DFT results

compound  space group  case  observed  theory  remark  result
fluorite-type CoSi2  Fm-3m  (111) surface, 9.2 Å film  -  DFT-LDA  -  density of states within about 0.2 eV of the Fermi level 0.703 states/eV per atom
LaGaSb2  C222_1, orthorhombic  -  -  r²SCAN  doubtful  density of states within about 0.2 eV of the Fermi level 0.199 states/eV per atom
fcc palladium(111) surface  -  17.9-Å-thick slab  -  DFT-LDA  -  density of states within about 0.2 eV of the Fermi level 2.200 states/eV per atom
CaMn5S6(100) surface  C2/m, monoclinic  16.6-Å-thick slab  -  DFT-LDA  not the ground state  density of states within about 0.2 eV of the Fermi level 0.533 states/eV per atom; spin polarisation near the Fermi level 5.58 %; largest spin moment on one atom 4.334 μB
PtAgCu2  Pmm2, orthorhombic  -  -  r²SCAN  -  density of states within about 0.2 eV of the Fermi level 0.328 states/eV per atom; mean Fermi velocity 7.353 10⁵ m/s
L10 iron platinum  P4/mmm, tetragonal  -  ordered moment = 2.8 μB (for Fe, by neutron diffraction, on a bulk sample)  GGA-PBE  -  density of states within about 0.2 eV of the Fermi level 0.623 states/eV per atom; mean Fermi velocity 5.312 10⁵ m/s; spin polarisation near the Fermi level -35.64 %; largest spin moment on one atom 2.899 μB
ZrP2  Pnma  (010) surface, 3.5 Å film  -  GGA-PBE  -  density of states within about 0.2 eV of the Fermi level 0.388 states/eV per atom
TiSi (titanium monosilicide)  -  (100) slab, about 7 Å thick, with tantalum in place of the outermost titanium  -  DFT-LDA  -  density of states within about 0.2 eV of the Fermi level 0.702 states/eV per atom